{"compound": "tetragonal TiGe₃O₈", "space_group": "P4̄m2, no. 115", "method": "PET-OMAD-S (machine-learned potential)", "cell volume per atom [Å^3/atom]": 21.7}
{"compound": "orthorhombic PtK₂S₂", "space_group": "Cmc2₁, no. 36", "method": "HSE06", "theoretical direct band gap [eV]": 2.933}
{"compound": "tetragonal InCuSn₂", "space_group": "P4/mmm, no. 123", "method": "MACE-MPA-0 (machine-learned potential)", "bulk modulus K [GPa]": 54}
{"compound": "orthorhombic MoTi₃", "space_group": "Immm, no. 71", "method": "PBEsol", "bulk modulus K [GPa]": 138}
{"compound": "rhombohedral SrBaSe₂O₆", "space_group": "R3̄, no. 148", "system": "+1.5% [11̄00] uniaxial strain, lateral dimensions fixed", "method": "PBEsol", "εs": 11.6}
{"compound": "cubic Cu₆Y₂B", "space_group": "Fm3̄m, no. 225", "method": "vdW-DF2", "cell volume per atom [Å^3/atom]": 16.5}
{"compound": "W2GeC", "space_group": "P63/mmc", "method": "PET-OMat-S (machine-learned potential)", "remark": "without LO-TO splitting", "highest phonon wavenumber at q = 0 (without LO–TO splitting) [cm⁻¹]": 585}
{"compound": "monoclinic GaCuNa₂F₆", "space_group": "C2/m, no. 12", "method": "PBEsol", "cell volume per atom [Å^3/atom]": 14.2}
{"compound": "chi-Co₃W", "system": "(0001) biaxial strain, ε = -1%", "method": "PBEsol", "magnetic moment [Bohr magnetons per atom]": 0.18}
{"compound": "rhombohedral RhNaTe₂", "space_group": "R3̄m, no. 166", "method": "TM", "formation energy [eV/atom]": -0.57}
{"compound": "rhombohedral Al₃PtLa₂", "space_group": "R3̄m, no. 166", "system": "under an applied pressure of 0.5 GPa", "method": "r2SCAN+SOC", "D(E) averaged from about 0.2 eV below to about 0.2 eV above EF [states/eV per atom]": 0.501}
{"compound": "monoclinic WNiO₄", "space_group": "P2/c, no. 13", "system": "(100) biaxial strain, ε = +3%", "method": "PBEsol", "remark": "not the ground state", "cell volume per atom [Å^3/atom]": 10.7, "measured": "unstrained WNiO4 (P2/c): volume 10.65 Å³/atom (diffraction)"}
{"compound": "Ti4InN2S", "space_group": "P-6m2", "method": "HSE06", "D(E) averaged from about 0.2 eV below to about 0.2 eV above EF [states/eV per atom]": 0.400}
{"compound": "CsCl-type FeCo", "method": "PBEsol", "remark": "without LO-TO splitting", "highest phonon wavenumber at q = 0 (without LO–TO splitting) [cm⁻¹]": 253}
{"compound": "SiTe", "space_group": "Cmc21", "system": "-3% biaxial strain in the (010) plane", "method": "r2SCAN+D3(BJ)", "maximum first-shell Si–neighbour separation r_max [Å]": 2.510, "strain along the (010) plane normal [%]": 2.607}
{"compound": "hexagonal CdAu₅", "space_group": "P6̄2m, no. 189", "method": "PBEsol", "theoretical band-gap energy [eV]": 0.00}
{"compound": "tetragonal CuIrZn₄", "space_group": "I4/mmm, no. 139", "method": "PET-OMat-S (machine-learned potential)", "remark": "without LO-TO splitting", "highest phonon wavenumber at q = 0 (without LO–TO splitting) [cm⁻¹]": 260}
{"compound": "triclinic Ga₅InN₄As₂", "space_group": "P1, no. 1", "method": "HLE17", "D(E) averaged from about 0.4 eV below to about 0.4 eV above EF [states/eV per atom]": 0.044}
{"compound": "tetragonal GaZnMn", "space_group": "P4/nmm, no. 129", "method": "SevenNet-0 (machine-learned potential)", "cell volume per atom [Å^3/atom]": 15.3}
{"compound": "Ge2SeTe", "space_group": "I-42d", "method": "r2SCAN", "D(E) averaged from about 0.2 eV below to about 0.2 eV above EF [states/eV per atom]": 0.416}
{"compound": "Hg2SnSiSb4", "space_group": "I-4", "method": "PBEsol", "formation energy [eV/atom]": 0.09}
{"compound": "monoclinic InCuTeS", "space_group": "Cc, no. 9", "method": "PET-OMAD-S (machine-learned potential)", "polycrystalline transverse sound velocity [km/s]": 1.923, "elastic Debye temperature θD [K]": 220.4}
{"compound": "orthorhombic ScBa₂AsS₃O₃", "space_group": "Fmm2, no. 42", "method": "SevenNet-0 (machine-learned potential)", "cell volume per atom [Å^3/atom]": 19.7}
{"compound": "monoclinic Pt₂FeZr", "space_group": "C2/m, no. 12", "method": "PBEsol", "D(E) averaged from about 0.4 eV below to about 0.4 eV above EF [states/eV per atom]": 0.597, "degree of spin polarisation around EF [%]": -82.11, "largest normal-mode wavenumber at the simulation cell's Brillouin-zone center [cm⁻¹]": 228.9, "largest local magnetic moment (spin contribution) [μ_B]": 2.132}